Q: What does DFT-HSE06 give for TiGe2O6 in C2/c?
A: The average volume per atom is 12.9 Å3/atom.

Q: What does DFT-r2SCAN give for Mn$_{3}$Si$_{4}$ in I4/mmm?
A: The average volume per atom is 10.8 Å3/atom.

Task: estimate the r2SCAN+rVV10 result for Sn$_{3}$La$_{10}$Sb$_{3}$ in P-62m.
Answer: average volume per atom 33.5 Å3/atom

Q: What does r2SCAN+rVV10 give for zinc indium sulfide in P6$_{3}$mc?
A: The average volume per atom is 22.7 Å3/atom.
Experimentally, it has a volume of 22.63 Å³/atom (diffraction).

Task: estimate the DFT-r2SCAN result for CrNbSc$_{2}$C$_{3}$ in C2/m.
Answer: average volume per atom 13.1 Å3/atom

Task: estimate the DFT-r2SCAN result for Ir$_{6}$Sc$_{2}$B in Fm-3m.
Answer: average volume per atom 14.3 Å3/atom

Q: What does DFT-r2SCAN give for Al$_{5}$Co$_{6}$Fe in P-3m1?
A: The average volume per atom is 11.3 Å3/atom.

Task: estimate the r2SCAN+U+rVV10 result for Ni$_{2}$BiSbO$_{6}$ in P-1.
Answer: average volume per atom 11.5 Å3/atom

Task: estimate the DFT-r2SCAN result for Nb$_{7}$Te$_{6}$ in P-1.
Answer: average volume per atom 23.8 Å3/atom

Q: What does r2SCAN+rVV10 give for Zn$_{2}$PdTi$_{3}$ in P4/mmm?
A: The average volume per atom is 15.3 Å3/atom.

Q: What does r2SCAN+rVV10 give for In$_{11}$PdZn$_{12}$Ag$_{12}$Se$_{36}$ in Cm?
A: The average volume per atom is 25.6 Å3/atom.

Q: What does DFT-r2SCAN give for Pt$_{2}$SrO$_{4}$ in I4$_{1}$/a?
A: The average volume per atom is 13.4 Å3/atom.

Q: What does DFT-r2SCAN give for kyanite (Al$_{2}$SiO$_{5}$)?
A: The average volume per atom is 9.2 Å3/atom.
In the lab, it shows a volume of 9.19 Å³/atom (diffraction).

Q: What does DFT-r2SCAN give for ErFe4Ge2 in Pnnm?
A: The average volume per atom is 14.8 Å3/atom.

Task: estimate the DFT-r2SCAN result for Sr$_{5}$Ge$_{3}$ in I4/mcm.
Answer: average volume per atom 32.9 Å3/atom
In experiments on it, the volume is 32.61 Å³/atom (298 K, diffraction).

Q: What does DFT-r2SCAN give for arsenopyrite-type FeAsSe?
A: The average volume per atom is 15.8 Å3/atom.

Q: What does DFT-r2SCAN give for VZr$_{15}$Si$_{16}$ in Cm?
A: The average volume per atom is 17.4 Å3/atom.

Q: What does DFT-r2SCAN give for SnRhTb in P-62m?
A: The average volume per atom is 21.0 Å3/atom.

Q: What does r2SCAN+rVV10 give for La2SiAs in Cmcm?
A: The average volume per atom is 28.1 Å3/atom.

Task: estimate the r2SCAN+D4 result for antimony oxysulfide in P4/nmm.
Answer: average volume per atom 19.9 Å3/atom
As measured, Sb2OS2 (P-1) has a volume of 21.36 Å³/atom (diffraction).

Task: estimate the DFT-r2SCAN result for chalcopyrite silver aluminum sulfide.
Answer: average volume per atom 21.2 Å3/atom
In experiments on AgAlS2 (I-42d), the volume is 20.80 Å³/atom (diffraction).

Q: What does DFT-r2SCAN give for Zr$_{2}$B in P-6m2?
A: The average volume per atom is 16.9 Å3/atom.

Task: estimate the HSEsol result for HgCdOSe in Pca21.
Answer: average volume per atom 20.8 Å3/atom

Q: What does DFT-r2SCAN give for Cu$_{64}$O in F-43m (NM calculation)?
A: The average volume per atom is 11.5 Å3/atom.